## ordered AuGaTe₀.₂₅Se₁.₇₅ in Pm
DFT-LDA results
theoretical bandgap: 0.80 eV

## Pt₄Mg₂B in Cmmm, pressurized to 12 GPa
SCAN results
average DOS within approximately ±0.2 eV of the Fermi level: 0.283 states/eV per atom

## Sc₂Si₄O₁₁ in P1̄
rev-vdW-DF2 results
theoretical min. direct gap: 4.114 eV

## InBa₅ in P4/mmm
r2SCAN meta-GGA results
atomic volume: 57.0 A^3/atom

## Ni₃Nb in R3̄m
r2SCAN meta-GGA results
enthalpy of formation: -0.24 eV per atom
experimental value: Ni3Nb (Pmmn): formation enthalpy = -130 kJ/mol (give or take 0.049, by calorimetry)

## Co₃Ir₃W₂ in P6̄m2, (112̄0) in-plane biaxial strain of -1.5%
PET-OMat-S (machine-learned potential) results
strain energy: 11.55 meV/atom
average in-plane stress (σxx + σyy)/2 (tensile > 0): -9.361 GPa

## hexagonal GeO₂, under uniaxial strain of +1.5% in the [11̄00] direction, other dimensions fixed
rigid-ion Morse (force field) results
strain energy: 0.619 meV/atom
σ (uniaxial, tension positive): 0.819 GPa

## Ga₂Ni₂PtIrTi₂ in P4̄m2
PET-OMat-S (machine-learned potential) results
enthalpy of formation: -0.65 eV per atom

## CdTe₂O₅ in C2/c
HSE06 hybrid DFT results
theoretical bandgap: 3.34 eV

## InSc₃Se₃S₃ in R3
PBE0 results
theoretical min. direct gap: 3.233 eV

## ordered SrMgSi₀.₅Ge₀.₅ in Pmc2₁
B3LYP results
onset energy of strong light absorption (abs. coeff. 10/μm): 2.030 eV
R(589 nm): 46.23 %
extinction coefficient at 589 nm: 0.709
refractive index at a wavelength of 193 nm: 0.953
extinction coefficient at 193 nm: 1.927

## C₁₈H₁₀Br₂N₂O₄ in P2₁/c, pressurized to 1 GPa
DFT-LDA results
theoretical bandgap: 0.43 eV

## ordered Hf₀.₅Zr₀.₅N in C2/m, biaxially strained by +1% in the (001) plane, cell otherwise fixed
PET-OMAD-S (machine-learned potential) results
strain energy: 4.180 meV/atom
average in-plane stress (σxx + σyy)/2 (tensile > 0): 5.594 GPa

## As₂SSe₂ in R3̄m, +2.4% axial strain in the [112̄0] direction
vdW-DF-C09 results
theoretical bandgap: 0.32 eV
experimental value: unstrained As2SSe2 (amorphous): optical gap = 1.62 eV (298 K, photon energy where absorption coefficient is about 8 cm-1, optical transmission)

## pyrochlore Ir₂Bi₂O₇
DFT (PBEsol) results
average DOS within approximately ±0.4 eV of the Fermi level: 0.346 states/eV per atom

## Ru₂Si₃ in P3̄m1
AM05 results
enthalpy of formation: -0.49 eV per atom

## Ir₄MnNd₂As₃ in P4̄m2
r2SCAN meta-GGA results
atomic volume: 18.1 A^3/atom

## VMoSSe₃ in P3m1
TM results
average DOS within approximately ±0.2 eV of the Fermi level: 0.577 states/eV per atom

## CuYTe₂ in C2/m
r2SCAN meta-GGA results
atomic volume: 27.9 A^3/atom

## Co₃PuC in Pm3̄m
PET-OMat-S (machine-learned potential) results
atomic volume: 12.2 A^3/atom

## MoP in P63/mmc
DFT (PBEsol) results
average DOS within approximately ±0.4 eV of the Fermi level: 0.425 states/eV per atom
isotropic shear modulus μ (Hill approximation): 154.4 GPa
aggregate Young's modulus Y (VRH): 380.7 GPa
VRH Poisson's ratio: 0.233
longitudinal wave speed cL in a polycrystal: 7.708 km s⁻¹
aggregate shear-wave velocity VS: 4.551 km s⁻¹

## Pt₂Ni₇ in P6̄2m
EAM (force field) results
remark: without LO-TO splitting
highest-frequency Γ mode without LO–TO splitting: 295 1/cm

## W3NP in I4/mcm
HSE06 hybrid DFT results
remark: doubtful: it includes the strain energy of another functional's geometry
enthalpy of formation: 0.04 eV per atom

## C₁₄H₄Te₁₂ in P2₁
DFT-LDA results
electron effective mass: 1.94 m0

## ZnPd₂FeSc₄ in R3̄m
r2SCAN meta-GGA results
atomic volume: 17.3 A^3/atom

## VNbTaN₃ in P3m1, (0001) in-plane biaxial strain of +1%
SCAN results
theoretical bandgap: 0.00 eV

## Sb₂S₂Te in I4/mmm
DFT (PBEsol) results
atomic volume: 24.6 A^3/atom

## Zn₃Pt₁₂Cr in P4/mmm, biaxially strained by -1.5% in the (001) plane, cell otherwise fixed
DFT (PBEsol) results
total magnetic moment per atom: 0.11 μ_B/atom

## Sn₃TiO₈ in Immm, (001) in-plane biaxial strain of +1%
r2SCAN meta-GGA results
orientationally averaged effective hole mass (harmonic average): 1.577 m0
strain energy: 3.675 meV/atom
average in-plane stress (σxx + σyy)/2 (tensile > 0): 5.367 GPa

## CO₂ phase III, (010) in-plane biaxial strain of +0.75%
PET-MAD-S 1.6+D3(BJ) (machine-learned potential) results
lowest zone-center optical phonon frequency (negative if imaginary): 55.67 1/cm

## MgCu2I4 in I-42m
DFT (PBEsol) results
remark: without LO-TO splitting
highest-frequency Γ mode without LO–TO splitting: 251 1/cm

## Ga₄CaO₇ in C2/c
GFN1-xTB (tight binding) results
atomic volume: 13.3 A^3/atom
experimental value: volume = 13.36 Å³/atom (diffraction)